PBE gives Ti2Mo5CrN8 (P3m1) (+3% biaxial strain in the (0001) plane) a unit-cell edge length a of 2.935 Å, a c-axis lattice parameter of 21.92 Å, a crystal density of 7.512 g/cm³, an average nearest-neighbor distance ⟨dNN⟩ of 2.160 Å, a shortest bond length from N to its first coordination sphere of 2.105 Å and a maximum first-shell N–neighbour separation r_max of 2.256 Å.
SCAN gives the niobium platinum nickel silicide Nb2PtNiSi2 (P21/m) (remark: doubtful: it includes the strain energy of another functional's geometry) a formation energy per atom of -0.9 eV per atom.
MACE-MPA-0 (machine-learned potential) predicts that PdNi3SiGe3 (Pm) has a K0 of 132 GPa.
PBEsol+SOC predicts that ordered AlSe0.5S0.5 (Pmn21) (remark: doubtful) has a me* of 1.10 m_0.
PET-OMat-S (machine-learned potential) predicts that Si3N2P2 (P21/m) has an atomic volume of 15 A^3/atom.
SevenNet-l3i5 (machine-learned potential) predicts that ordered Mg0.5Hg0.5F2 (Cmmm) has a lowest ω_opt(Γ) (< 0 if imaginary) of 33.06 cm^-1.
LDA predicts that AlBN2 (P-4m2) (-1.2% biaxial strain in the (001) plane) has a lowest ω_opt(Γ) (< 0 if imaginary) of 428.1 cm^-1, an average ε∞ of 4.779, a mean long-wavelength refractive index of 2.186 and an optical anisotropy Δn (ne − no) of 0.024.
PBE gives Al2GeSiO7 (Cm) (remark: doubtful) a hole effective mass mh* harmonically averaged over directions of 1.953 m_0.
PET-MAD-S 1.6+D3(BJ) (machine-learned potential) gives a 2D sheet of bismuth indium bromide BiInBr6 (+4.8% in-plane biaxial strain) a lowest ω_opt(Γ) (< 0 if imaginary) of 29.76 cm^-1.
GFN1-xTB (tight binding) gives β-Sn (I41/amd) (at 1 GPa) an atomic volume of 22 A^3/atom. Experimentally, Sn (I41/amd) at ambient pressure has a volume of 27.06 Å³/atom (298 K, diffraction).
SevenNet-0 (machine-learned potential) gives Na4PtO4 (I4/m) a formation energy per atom of -1.2 eV per atom.
MACE-MPA-0 (machine-learned potential) predicts that ordered Sn0.5Si0.5O2 (P2) has a lowest ω_opt(Γ) (< 0 if imaginary) of 59.06 cm^-1.
r2SCAN predicts that a 2D sheet of Ga3Se2S (remark: doubtful) has a VBM depth below vacuum of 6.1 eV.
LDA gives GeF2 (P212121) (+4.5% uniaxial strain along [001]) a hole effective mass mh* harmonically averaged over directions of 2.346 m_0.
PBE gives the chromium molybdenum nitride CrMoN2 (P63/mmc) (remark: doubtful) an atomic volume of 9 A^3/atom.
PBEsol predicts that the titanium platinum silicide Ti3PtSi4 (Pm) has an atomic volume of 14 A^3/atom.